Computed values

DFT (PBE) run on GeSiN2O (Cc), +1.5% biaxial strain in the (001) plane finished: average volume per atom = 14 Å³ per atom
DFT (PBEsol) run on Si2CGe (Pmm2) finished: N(E) within ~0.2 eV of E_F = 0.161 states/eV per atom, mean Fermi speed = 5.218 10⁵ m/s
DFT (PBE) run on Ta₃Nb₄N₇ (#12), at 3 gigapascals finished: N(E) within ~0.4 eV of E_F = 0.383 states/eV per atom
DFT (PBEsol) run on Sr2TiZnO6 (P4/mmm) finished: volumetric mass density = 5.368 g/cm³, mean nearest-neighbor separation = 2.094 angstrom, a = 5.523 angstrom, c = 3.899 angstrom, average of the 6 shortest interatomic distances from the Zn site = 1.977 angstrom
PBE+D3(BJ) run on Al₂O₃ (aluminum oxide) (#148), [0001] axis strained uniaxially by +1% finished: average volume per atom = 9 Å³ per atom; vs experimental value: unstrained Al2O3 (R-3c): volume = 8.50 Å³/atom (diffraction)
DFT (PBEsol) run on Ca₂TiPtO₆ (#12), (010) in-plane biaxial strain of -0.5% finished: average electron effective mass = 0.82 mₑ
DFT (PBE) run on wurtzite indium phosphide (#186) finished: heat of formation = -0.3 eV per atom; vs experimental value: InP (F-43m): formation enthalpy = -88.7 kJ/mol (298 K)
DFT (PBEsol) run on Ti₂Pt₂SiGe (#115) finished: average volume per atom = 17 Å³ per atom
r2SCAN+D3(BJ)-ATM run on HfTiO4 (Pmc21), +1.5% biaxial strain in the (100) plane, other dimensions held finished: average electron effective mass = 1.36 mₑ
DFT (PBE) run on dhcp aluminum, initial symmetry P63/mmc finished: volumetric mass density = 2.702 g/cm³, mean nearest-neighbor separation = 2.856 angstrom, a = 2.856 angstrom, c = 9.389 angstrom, minimum Al–neighbor distance d_min = 2.856 angstrom; vs experimental value: Al (phase not stated): density = 2.7 g/cm³ (293 K, cubic)
r2SCAN0 run on ScInGa2O6 (P3m1), +0.5% biaxial strain in the (0001) plane finished: computed minimum direct energy gap = 4.701 eV
DFT (PBEsol) run on Hf₅Ge₃ (#193) finished: heat of formation = -0.7 eV per atom
PET-OMAD-S (machine-learned potential) run on Hf2NbN3 (Cmmm) finished: heat of formation = -1.7 eV per atom
DFT (PBE) run on TiPtSe₄, ultrathin sheet finished: IP = 5.2 eV
DFT (PBEsol) run on InGaO₃ (#155), (0001) in-plane biaxial strain of +1% finished: average electron effective mass = 0.17 mₑ
DFT (PBEsol) run on In₂Al₂P₃Sb (#6) (remark: doubtful: the gap is so narrow that the bands may be crossed or inverted) finished: computed E_g = 0.0 eV
DFT (PBEsol) run on Cs2AgSbCl6 double perovskite (Fm-3m), +5.4% shear strain between [110] and [001] finished: computed E_g = 1.1 eV
hybrid DFT (HSE06) run on SiGe (#156), [0001] axis strained uniaxially by -1% finished: computed E_g = 1.0 eV; vs experimental value: Si0.5Ge0.5 (alloy, amorphous): optical gap = 1.43 eV (film, hydrogenated a-Si,Ge:H, about 50 at.% Ge, magnetron sputtered, Tauc plot)
DFT (PBEsol) run on Ta3VO10 (Pm), at 5 GPa finished: a = 3.850 angstrom, b lattice parameter = 3.752 angstrom, c = 12.60 angstrom, volumetric mass density = 6.880 g/cm³, mean nearest-neighbor separation = 1.842 angstrom
GW (G0W0 from PBE) run on InGa₂YN₄ (#156) finished: computed minimum direct energy gap = 1.486 eV
DFT (PBE) run on GeSiO₄ (#20) finished: average volume per atom = 16 Å³ per atom
DFT (LDA) run on TaVO₅ (#6), at 12 gigapascals finished: computed E_g = 1.2 eV
DFT (PBEsol) run on C15 ScAl₂ (#227) finished: average volume per atom = 18 Å³ per atom
DFT (r2SCAN) run on ZrSi₂O₆ (#21) finished: computed E_g = 5.6 eV